formula & symmetry & system & functional & remark & result & observed \\
\hline
YNbO$_{4}$ & P2/c & - & LDA & - & directional harmonic mean hole mass ⟨1/m$_{h}$*⟩⁻¹ 1.732 m_e & - \\
double perovskite ReCoSr2O6 & - & (100) face, 5.6 Å thick layer & PBE & not the ground state & vacuum work function 3.69 eV & - \\
Cu3Sn & P63/mmc & - & r²SCAN+SOC & - & DOS near E$_{F}$ (about ±0.4 eV) 0.269 states/eV per atom & - \\
MoSSe & P3m1 & neutral V$_\text{Se}$ center (site 3 of 4), supercell of 36 atoms & PBE+D3(BJ) & - & computed largest energy gap near the Fermi level 0.371 eV; computed HOMO-LUMO energy gap ΔE$_{HL}$ 0.371 eV & MoSSe (P3m1): band gap 1.96 eV (film, 1 layer, 13 K, scanning tunnelling spectroscopy) \\
SnGeO$_{4}$ & Cmmm & - & r2SCAN & doubtful: it includes the strain energy of another functional's geometry & heat of formation -1.78 eV per atom & - \\
GeSi$_{3}$O$_{8}$ & P$\bar{4}$ & neutral V$_\text{Si}$ center (site 2 of 2), supercell of 24 atoms & PBE & - & net spin magnetic moment per cell 4 Bohr magnetons; maximum local spin moment 0.503 Bohr magnetons & - \\
Li4OI2 & - & neutral I vacancy in a sheet, 28-atom cell & PBEsol & doubtful & ionization potential 2.80 eV & - \\
NaLiMgC$_{2}$O$_{6}$ & R3 & - & PBE & doubtful: the cell and its end members may not have kept one structure & alloy formation enthalpy from the R$\bar{3}$ parent compounds Na$_{2}$MgC$_{2}$O$_{6}$ and Li$_{2}$MgC$_{2}$O$_{6}$ 3.047 meV per atom & - \\
YCI & - & isolated sheet & PBE & - & vacuum work function 4.37 eV & - \\
MgLa$_{6}$Al & P4/mmm & neutral V$_\text{Mg}$ center, 32-atom host supercell, chemical potentials taken from the elemental phases & r2SCAN & - & E$_{f}$ 1.76 eV & - \\
ZrTiO$_{4}$ & Pmc2$_{1}$ & (110) facet, 10.7 Å thick film & PBE & - & electron affinity 4.17 eV & - \\
Bi2Sb2S3Te3 & C2/m & sheet, 2 layers & HSE06@PBE & - & ionization potential 5.44 eV & - \\